Within PET-OMAD-S (machine-learned potential), NaNbS$_{2}$ (P6$_{3}$/mmc) (+3% biaxial strain parallel to (10$\bar{1}$0)) is found to have a mean atomic volume of 18.3 Å³/atom. Experimentally, unstrained NaNbS2 (P63/mmc) has a volume of 17.81 Å³/atom (diffraction).
Within rev-vdW-DF2, ordered W$_{0.75}$Mo$_{0.25}$SeTe (P3m1) (-3% biaxial strain in (0001), no Poisson relaxation) is found to have a calculated E$_{g}$^dir of 0.960 eV.
cubic BAs (F$\bar{4}$3m) (-2.4% biaxial strain parallel to (001)) was studied in GW (G₀W₀@PBE), where its calculated E$_{gap}$ equals 1.56 eV. In the lab, unstrained BAs (zincblende, F-43m) shows a band gap of 1.82 eV.
GeTiO$_{4}$ (P2$_{1}$/c) was studied in r2SCAN, where its mean atomic volume equals 9.9 Å³/atom.